First-principles data

r2SCAN predicts that tetragonal TiGaGe (P4/nmm) has a bulk modulus of 101 GPa.
PBE0 gives tetragonal Sr2HfSi8O20 (I422) a computed min. direct gap of 7.26 eV, a calculated density of 3.69 g cm⁻³ and a formation energy with respect to competing phases of 40 meV atom⁻¹.
r2SCAN gives the (131) surface of CrB (Cmcm) an E_surf of 3.2 J/m².
r2SCAN predicts that the (010) surface of Pd16B3 (C2/c) (remark: on (010), C nearest to Pd, O to B, at a higher saddle than the lowest, with the bond at 1.24 Å) has a transition-state energy ETS for dissociative adsorption of CO2 (r²SCAN) of 0.72 eV.
derived from HSE06, and from the study of doping limits (r2SCAN+rVV10, against HSE06's band edges) predicts that orthorhombic SrSnO2 (Pmmn) has a width of the Fermi-level window between the doping limits of 1.16 eV.
r2SCAN+U gives monoclinic Ca10CoCr9O38(O2) (C2) a mean atomic volume of 14 Å³ per atom.
HSE06, as a correction to r2SCAN+rVV10 gives the (001) face of orthorhombic Tl2WOS3 (Pnma) (against: water) an ionization potential from the HSE06 hybrid functional of 5.87 eV and a depth of the HSE06 conduction band minimum below the vacuum level of 2.73 eV.
HSE06 gives orthorhombic antiperovskite Ca3GeO (Pnma) a computed Eg of 0.7 eV. As measured, Ca3GeO (Imma) has an optical gap of 0.8 eV (from a Tauc plot for a direct gap, at room temperature, by diffuse reflectance, on a pressed powder).
HSEsol predicts that triclinic Mg15BeGe16Sb31P (P1) has a ΔEf of -0.1 eV atom⁻¹.
r2SCAN predicts that monoclinic Nb20Co3Pt6Al (Pm) has a shear modulus of 96 GPa and a modulus of elasticity of 250 GPa.
r2SCAN gives Pd2Pt2Cu5Au11 (P4/mmm) a net spin moment of 0.0 μ_B/atom.
r2SCAN with independent particles and HSE06's gap, at long wavelengths predicts that cubic LiPa3O8 (Pm-3m) (gap: HSE06, wavelength: 589, thickness: 500) has a static refractive index in the independent-particle approximation of 2.22 and an IPA birefringence Δn(0) in the static limit of 0.000.
r2SCAN gives the (10-11) face of hexagonal Mg3Pt5B (P63/mcm) (remark: perhaps lowered by a distortion) an E_surf of 1.1 J/m².
HSE06 predicts that GaAsO4 (P2/c) has a computed Eg of 5.3 eV.
HSE06 gives cubic tin(IV) oxide (Pa-3) a computed min. direct gap of 2.79 eV, a bandgap calculated with spin–orbit coupling (SOC) of 2.68 eV, a calculated density of 7.61 g cm⁻³ and a formation energy with respect to competing phases of 115 meV atom⁻¹. When SnO2 (P42/mnm) is measured, the band gap is 3.6 eV (300 K, optical). When SnO2 (tetragonal, P42/mnm) is measured, the band gap is 3.6 eV and the density is 6950 kg/m³ (293 K).
r2SCAN gives tetragonal YScSi (I4/mmm) a bulk modulus of 77 GPa.
r2SCAN predicts that triclinic K2BaGe4B14N14 (P1) has a calculated density of 2.68 g cm⁻³, a formation energy with respect to competing phases of 32 meV atom⁻¹ and a cohesive energy Ec of 6.10 eV atom⁻¹.
r2SCAN+rVV10 predicts that orthorhombic Li2CdGeS4 (Pmn21) has a calculated density of 3.24 g cm⁻³, a formation energy with respect to competing phases of -11 meV atom⁻¹ and a cohesive energy Ec of 3.61 eV atom⁻¹.
r2SCAN predicts that orthorhombic Sc2Nb5Ga3Al20 (Cmmm) has a calculated density of 4.47 g cm⁻³, a formation energy with respect to competing phases of 52 meV atom⁻¹, a cohesive energy Ec of 4.42 eV atom⁻¹ and a DOS at EF of 0.16 per eV per atom.
r2SCAN gives tetragonal YRu4Ge2 (P42/mnm) a bulk modulus of 197 GPa.
a search for hops corrected in HSE06 (with a learned potential, which alone relaxed some or all structures) predicts that MgZn2Cl6 (I212121) (ion: Mg, by: vacancy, directions: 1) has a HSE06 migration energy for vacancy-mediated Mg diffusion along the most favorable pathway of 0.60 eV.
PBEsol gives tetragonal Ti2VSi2 (P4/mbm) a net spin moment of 0.0 μ_B/atom.
the study of a defect in HSE06 (with r2SCAN's lattice and size correction) predicts that zirconium incorporated on the yttrium sublattice (ZrY) in rhombohedral YBiO3 (R3c) has an EA − E_VBM of the defect (HSE06) of 3.49 eV, a deepest defect level from the nearest band edge (HSE06) of 0.96 eV and a dopant donor level below the CBM (HSE06) of 0.96 eV.
r2SCAN+rVV10 gives trigonal Ti13Se8S18 (P-3m1) a calculated density of 3.88 g cm⁻³, a formation energy with respect to competing phases of 30 meV atom⁻¹, a cohesive energy Ec of 5.04 eV atom⁻¹ and a DOS at EF of 0.16 per eV per atom.
r2SCAN gives tetragonal Ni5InBi2 (I4/mmm) a computed Eg of 0.0 eV.
r2SCAN predicts that tetragonal YRh2P2 (I4/mmm) has a bulk modulus of 179 GPa.
r2SCAN predicts that the (112) face of tetragonal TiAl2Si (I4/mmm) has a workfunction of 4.3 eV.
r2SCAN gives LiTaW3S8 (P63/mmc) (face: (0 0 1)) a weighted surface energy of the Wulff shape of 0.42 J/m², an equilibrium crystal shape (ECS) flatness of 6.3, an elongation of the equilibrium morphology of 1, a Wadell sphericity of the Wulff polyhedron of 0.56 and a nanoparticle formation energy (size 5 nm) of -0.976 eV atom⁻¹.
r2SCAN gives the (111) surface of Ti2WSi6 (C222) an E_surf of 2.1 J/m².
r2SCAN predicts that tetragonal ZrFe4P2 (P42/mnm) has a net spin moment of 1.3 μ_B/atom.
r2SCAN predicts that hexagonal Ti2AlB6 (P6/mmm) has a mean atomic volume of 8 Å³ per atom.
r2SCAN predicts that hexagonal GaTi4N3 (P63/mmc) has a ΔEf of -1.7 eV atom⁻¹.